- C4Te6 in P21/c, no. 14: rVV10 volume per atom 27 A^3/atom
- Ti5Al2C3 in R-3m, +2% biaxial strain in the (11-20) plane: SevenNet-l3i5 (machine-learned potential) volume per atom 14 A^3/atom
- Lu4ScIn5 in P4/mmm: DFT-r2SCAN volume per atom 24 A^3/atom
- FeLu4Mg3 in P4/mmm, no. 123: r2SCAN+rVV10 volume per atom 23 A^3/atom
- Ag3Ti in P4/nmm, no. 129: DFT-r2SCAN volume per atom 17 A^3/atom
- CsRbSeTe in P3m1, no. 156: vdW-DF-cx volume per atom 44 A^3/atom
- C20H16Br2 in P-1, at 3 GPa: r2SCAN+D3(BJ)+SOC volume per atom 9 A^3/atom; vs measured: C20H16Br2 (P-1) at ambient pressure: volume 10.60 Å³/atom (133 K, diffraction)
- Pb2HfTiO6 in P4/mmm: DFT-r2SCAN volume per atom 13 A^3/atom
- Bi3La2PtRh4 in P-4m2, no. 115: AM05 volume per atom 22 A^3/atom
- O6Y2Zn3 in R3m, no. 160: MACE-MPA-0 (machine-learned potential) volume per atom 14 A^3/atom
- AsSbTe3 in P21/m, no. 11: DFT-r2SCAN volume per atom 33 A^3/atom
- HfSe4Ta in P-3m1, no. 164: rev-vdW-DF2 volume per atom 23 A^3/atom
- RhSi2 in Fm-3m, no. 225: PET-MAD-S 1.6 (machine-learned potential) volume per atom 15 A^3/atom
- cubic spinel Ga2O4Zn: PET-OMAD-S (machine-learned potential) volume per atom 10 A^3/atom
- Ni4Pt7 in P-1, no. 2, +2% biaxial strain in the (010) plane: MEAM (force field) volume per atom 14 A^3/atom
- Ba2CuAgSb2 in P-6m2, -1% uniaxial strain along [11-20]: PET-MAD-S 1.6 (machine-learned potential) volume per atom 30 A^3/atom
- AsB4Mo10P in I422, no. 97, +2% uniaxial strain along [100]: DFT-PBEsol volume per atom 12 A^3/atom
- BaCuSO in Pmmm, +1.5% uniaxial strain along [001]: AM05 volume per atom 20 A^3/atom
- Mn4ScTi in P4/mmm, no. 123: SOGGA volume per atom 13 A^3/atom
- CdCs2O4Pb in P1, no. 1: DFT-PBEsol volume per atom 18 A^3/atom
- Mg3O4Zn in Pmmm, no. 47, +2% biaxial strain in the (100) plane: rSCAN volume per atom 10 A^3/atom
- In2STe2 in P2/m, no. 10: r2SCAN+D3(BJ) volume per atom 28 A^3/atom
- Fe3Co in Immm, +1.5% biaxial strain in the (010) plane: MEAM (force field) volume per atom 12 A^3/atom
- Ba2CuNi3P8 in P-4m2, no. 115: GAM volume per atom 18 A^3/atom